LuCoC [P42/mmc] by hybrid DFT (HSE06) (remark: doubtful) → atomic volume 14.9 Å³ per atom
Gd2Ni2Si5Ge [Amm2] by DFT (r2SCAN) → atomic volume 16.2 Å³ per atom
InAl₂P₂Bi [P3m1] by DFT (r2SCAN) → atomic volume 26.5 Å³ per atom
KAg₂YCl₆ [R3̄] by DFT (PBEsol) → atomic volume 28.9 Å³ per atom
Al₃BP₄ [Amm2] by MACE-MPA-0+D3(BJ) (machine-learned potential) → atomic volume 18.1 Å³ per atom
LaPtAu₂ [I4/mmm] by vdW-DF-C09 → atomic volume 19.9 Å³ per atom
ilmenite-type lithium metaniobate by DFT (PBEsol) → atomic volume 11.0 Å³ per atom [measured: volume 11.26 Å³/atom (diffraction)]
TiIrRhPt [Pmmm] by PET-OMAD-S (machine-learned potential) → atomic volume 14.1 Å³ per atom
stannite-type AZTS by hybrid DFT (HSE06) → atomic volume 23.2 Å³ per atom
Pb₃SnS₂Se₂ [Cmmm] by hybrid DFT (HSE06) → atomic volume 27.5 Å³ per atom
NbSnPtS₆ [P3m1] by r2SCAN+D3(BJ) → atomic volume 20.4 Å³ per atom
Sr2HfS4 [I4/mmm] by DFT-LDA → atomic volume 24.5 Å³ per atom